First-principles data

CsCuCd2Te3 (space group Ama2), compare: mixture by PBEsol against the same mixture relaxed again -> formation energy with respect to competing phases (PBEsol) 56 meV per atom
rhombohedral AlSiCN (space group R3m, rhombohedral) by DFT-r2SCAN -> mass density 3.24 g/cm3, energy above the lowest-energy combination of other phases 35 meV per atom, cohesion energy 6.10 eV per atom
Rb2ZnTe3 (space group C2/m) by r2SCAN+rVV10 -> magnetization M 0.00 μB/atom
rock-salt strontium telluride by HSE06 with spin-orbit coupling -> theoretical E_gap 2.14 eV [measured: smallest direct gap 3.6 eV (optical spectroscopy)]
tetragonal SrZn2Al2 (space group I4/mmm, tetragonal) by PBEsol with the coupling to phonons -> electronic specific heat coefficient γ 5.76 mJ/(mol K²)
PtBeSi (space group Pnma) by DFT-r2SCAN -> heat of formation -0.44 eV per atom
orthorhombic RbSrSb (space group Pnma, orthorhombic) by HSE06+D3 -> energy above the lowest-energy combination of other phases -34 meV per atom
rhombohedral Li3Lu2Te4 (space group R-3m, rhombohedral), wavelength: 633, thickness: 10 by DFT-r2SCAN -> CIE a* 0.00, b* (yellowness/blueness) -13, C*ab 13, solar absorptivity of a planar surface 72 %, luminous transmittance in daylight (10 nm film) 84 %, hyperbolic bandwidth 0.50 eV
Cu2ZnSiTe4 (space group I-4), temperature: 600, doping: 20 by a relaxation time of 10 fs in r2SCAN -> n-type PF_max (600 K, τ = 10 fs) 15.4 μW/(cm K²), peak thermoelectric power factor (PF) for holes at 600 K with a constant relaxation time of 10 fs 43.7 μW/(cm K²)
cubic TaPtTl (space group F-43m, cubic) by DFT-r2SCAN -> theoretical E_gap 1.13 eV
orthorhombic Cs2AgSnCl5 (space group Ima2, orthorhombic) by DD-r2SCANH with spin-orbit coupling -> Eg^dir − Eg (DD-r2SCANH) 0.10 eV
hexagonal PbNbS2 (space group P-6m2, hexagonal) by DFT-r2SCAN -> heat of formation -1.05 eV per atom
monoclinic TaO2(ClO2) (space group P21, monoclinic) by DFT-PBEsol -> high-frequency relative permittivity 4.64, lowest Γ-point optical vibrational wavenumber 43 cm-1, frequency of the highest optical mode at the Γ point (LO–TO splitting included) 933 cm-1, summed width of the hyperbolic frequency windows 568 cm-1, frequency of the softest polar mode 73 cm-1
orthorhombic rubidium pentafluoroantimonate (space group Cmcm, orthorhombic) by DFT-HSE06 -> theoretical lowest direct bandgap 6.24 eV
tetragonal Ca2GeN2 (space group P42/mbc, tetragonal) by DFT-r2SCAN -> magnetization M 0.00 μB/atom
CsCu4Se3 (space group P4/mmm) by r2SCAN+rVV10, for the best-conducting or the mean polarisation -> lowest plasmon energy for the most conductive or the average polarisation 1.03 eV
κ-gallium oxide (space group Pna21, orthorhombic) by DFT-r2SCAN -> heat of formation -2.07 eV per atom [measured: Ga2O3 (β, monoclinic, C2/m): formation enthalpy -1089.1 kJ/mol, or -2.2576 eV/atom]
Hg2(CN)Cl (space group P4mm) by r2SCAN+rVV10 -> atomic volume 27.2 A^3/atom
cubic Li3HSe (space group Pm-3m, cubic) by DFT-r2SCAN -> heat of formation -1.01 eV per atom
tetragonal Rh5CdZnIn37 (space group P4, tetragonal) by DFT-r2SCAN -> atomic volume 24.0 A^3/atom
orthorhombic BaW2P2 (space group Amm2, orthorhombic) by DFT-r2SCAN -> heat of formation -0.62 eV per atom
tetragonal TcAlGe (space group I4mm, tetragonal) by DFT-r2SCAN -> heat of formation -0.45 eV per atom
hexagonal RaPdTl (space group P-62m, hexagonal) by anisotropic Eliashberg theory in PBEsol -> superconducting transition temperature from anisotropic Eliashberg theory 1.2 K
β-germanium disulfide by r2SCAN+rVV10 -> atomic volume 25.8 A^3/atom [measured: volume 25.78 Å³/atom (diffraction)]